Simulation summary

Crystal, Symmetry, Case, Method, Remark, Result, expt.
orthorhombic CuMnCrO4, "Imma, orthorhombic", -, r²SCAN+U, -, D_calc 5.40 g/cm3; density of states at the Fermi energy 0.09 per eV per atom, -
rhombohedral AcB2C, "R-3m, rhombohedral", -, DFT (r2SCAN), -, theoretical bandgap 0.00 eV, -
rhombohedral TlCrGeSeS3, "R-3, rhombohedral", -, DFT (r2SCAN), -, atomic volume 26.5 A^3/atom, -
CuAu-ordered copper indium telluride, -, -, hybrid DFT (HSE06), -, theoretical bandgap 0.87 eV, "CuInTe2 (chalcopyrite, I-42d): band gap = 0.95 eV (298 K)"
tetragonal CsPr3Ru4Ir4Si8, "P4/mmm, tetragonal", -, DFT (r2SCAN), -, mean specific surface energy of the Wulff polyhedron 0.76 J/m2; fractional area of the dominant set of symmetry-equivalent faces on the Wulff polyhedron 70 %; Wulff shape flatness 4.81; elongation of the crystal's equilibrium form 1; Wulff shape sphericity Ψ 0.64; energy of formation of a 5 nm nanocrystal -0.697 eV atom⁻¹, -
hexagonal CrCo2, "P63/mmc, hexagonal", -, revTPSS, -, net magnetization 0.00 Bohr magnetons per atom, -
monoclinic TiO2 (titania), "C2/m, monoclinic", -, DFT (r2SCAN), -, bulk modulus B 80 GPa, "TiO2 (rutile, P42/mnm): bulk modulus = 206 GPa"
Zr4O6(OH)4·H2O, C2/c, -, hybrid DFT (HSE06), -, theoretical bandgap 5.51 eV, -
tetragonal CaCo2Pt10Sn3, "P4/mmm, tetragonal", -, DFT (r2SCAN), -, atomic volume 16.0 A^3/atom, -
(211)-oriented tetragonal La2ZnSiN4 surface, "I-4, tetragonal", -, DFT (r2SCAN), perhaps lowered by a distortion, surface energy per unit area 0.94 J/m2, -
CsGaO2, I-42d, (001) surface, r²SCAN+rVV10, -, E_ads of intact H2 with the calculation's own functional -0.15 eV, -
monoclinic ZnGaAl2SiN5, "P21, monoclinic", -, hybrid DFT (HSE06), -, formation energy per atom -1.06 eV atom⁻¹, -
cubic Ge12Si11, "Pm-3n, cubic", -, r²SCAN+rVV10, -, formation energy per atom 0.09 eV atom⁻¹, -
(112)-oriented tetragonal Si2BP surface, "I-42d, tetragonal", -, DFT (r2SCAN), -, surface energy per unit area 1.66 J/m2, -
ZnGa2GeN4, P-42m, -, DFT (r2SCAN), -, formation energy per atom -0.46 eV atom⁻¹, -
ScCo3B2, P6/mmm, -, DFT (PBEsol), -, atomic volume 9.9 A^3/atom, volume = 10.23 Å³/atom (diffraction)
Ba3Ir2O9, R-3m, -, DFT (r2SCAN), -, bulk modulus B 104 GPa, -
monoclinic KSbS2, "P21/c, monoclinic", -, DFT (PBEsol), -, "theoretical smallest direct band-gap energy Eg,dir 1.66 eV", "KSbS2 (C2/c): band gap = 1.67 eV (polycrystal, 300 K, database entry flagged as not calculated)"
cubic MnAs3, "Im-3, cubic", -, DFT (r2SCAN), -, bulk modulus B 36 GPa, -
(100)-oriented tetragonal ZrZn2Al surface, "P4/mmm, tetragonal", -, DFT (PBEsol), -, surface energy per unit area 1.93 J/m2, -
Ti2TaC2N, P63/mmc, (10-11) surface, DFT (r2SCAN), -, surface energy per unit area 2.89 J/m2, -
MgZr, Pbcm, -, DFT (r2SCAN), -, net magnetization 0.00 Bohr magnetons per atom, -
hexagonal YCuSi, "P63/mmc, hexagonal", -, DFT (r2SCAN), -, formation energy per atom -0.74 eV atom⁻¹, -
orthorhombic CsBaMnCrN4, "Pbcm, orthorhombic", -, DFT (r2SCAN), -, atomic volume 17.4 A^3/atom, -
(110)-oriented monoclinic Cu2SiSe3 surface, "Cc, monoclinic", -, DFT (r2SCAN), -, surface energy per unit area 0.39 J/m2, -
cubic KMg4Te4I, "P213, cubic", -, r²SCAN+rVV10, -, theoretical bandgap 2.87 eV, -
TaS2Br2, Fddd, -, hybrid DFT (HSE06), -, theoretical bandgap 2.47 eV, -
tetragonal Ti4PdZn, "P4/mmm, tetragonal", neutral missing zinc atom, r²SCAN+rVV10, -, total magnetic moment change ΔM upon vacancy formation 0.00 μB, -
cubic Na7AgTe4, "P-43m, cubic", -, r²SCAN+rVV10, -, formation energy per atom -0.95 eV atom⁻¹, -
tetragonal BaAu2O4, "I41/a, tetragonal", -, hybrid DFT (HSE06), -, "theoretical smallest direct band-gap energy Eg,dir 3.11 eV; theoretical band gap with SOC 3.02 eV", -
Ba3Zr2O6, I4/mmm, (103) surface, DFT (r2SCAN), -, surface energy per unit area 0.85 J/m2, -
(101)-oriented tetragonal RbCeSnSe4 surface, "P4/nbm, tetragonal", -, DFT (r2SCAN), -, VBM depth below vacuum 4.63 eV, -